Simulation summary

Cr3C2 [Pnma] was studied in HSE06+D3 (remark: in its own antiferromagnetic order), where its net moment equals 0.00 μB per atom.

When ZrW2O8 (P213) is measured, the optical gap is 4.0 eV (at an unstated temperature). ZrW2O8 [P213] was studied in r²SCAN+D4, where its theoretical least direct gap equals 4.25 eV.